GaSe in Pnnm by HSE06+D3 -> computed direct gap E_g^dir 2.23 eV, computed SOC-corrected band gap 1.97 eV, crystal density 5.68 g/cm³, decomposition energy (negative if stable) 87 meV per atom; vs observed: GaSe (2H epsilon layered hexagonal, P-6m2): smallest direct gap = 2.02 eV (300 K, optical absorption); GaSe (hexagonal): density = 5.03 g/cm³ (300 K); GaSe (phase not stated): band gap = 2.1 eV (indirect)
Heusler Ru2HfSn in Fm-3m by DFT-r2SCAN -> crystal density 12.63 g/cm³, atomization energy per atom 6.24 eV/atom, DOS at E_F 0.035 per eV per atom
AuCu6Pt in Fm-3m by DFT-r2SCAN -> atomic volume 12.7 A^3/atom
Hg2Sb2O7 in C2/c by DFT-r2SCAN -> crystal density 8.94 g/cm³, decomposition energy (negative if stable) 19 meV per atom, atomization energy per atom 3.52 eV/atom
Al2Si7C7N2 in Pmn2_1 by DFT-r2SCAN -> shear modulus μ 183 GPa, Young's modulus (Y) 431 GPa
KBa4Be4V2O18B4ICl2 in P4_2nm by PBEsol, for one domain at 0 K -> abs(d_33) 11.5 pC/N
Sn3TeS6 in C2 by DFT-HSE06 -> computed E_gap 0.79 eV
K3O in P6_3/mcm by r2SCAN+rVV10 -> shear modulus μ 2 GPa, Young's modulus (Y) 5 GPa
InRe3Y2 in P6_3/mmc by DFT-r2SCAN -> net magnetic moment μ 0.00 Bohr magnetons per atom
KRbSi6As6 in Pm by DD-r2SCANH with spin-orbit coupling -> difference between the lowest direct and fundamental band gaps (E_dir − E_g) in DD-r2SCANH 0.02 eV
nordenskiöldine (CaSnB2O6) by DFT-r2SCAN -> shear modulus μ 64 GPa, Young's modulus (Y) 165 GPa
Pt2IrLaSi in P4mm by DFT-r2SCAN -> electrical resistivity due to phonon scattering at 300 K in the direction of highest conductivity, calculated with r²SCAN 10.60 μΩ-cm, ρ_max/ρ_min over crystal directions in r2SCAN 1.46, ρ_ph(77 K) from Ziman's formula with r2SCAN 2.45 μΩ-cm, temperature coefficient of the phonon-limited resistivity at 300 K in r2SCAN 0.360 % per K, electron momentum relaxation time at 300 K (Drude model) 34.2 fs, r2SCAN plasma frequency 3.27 eV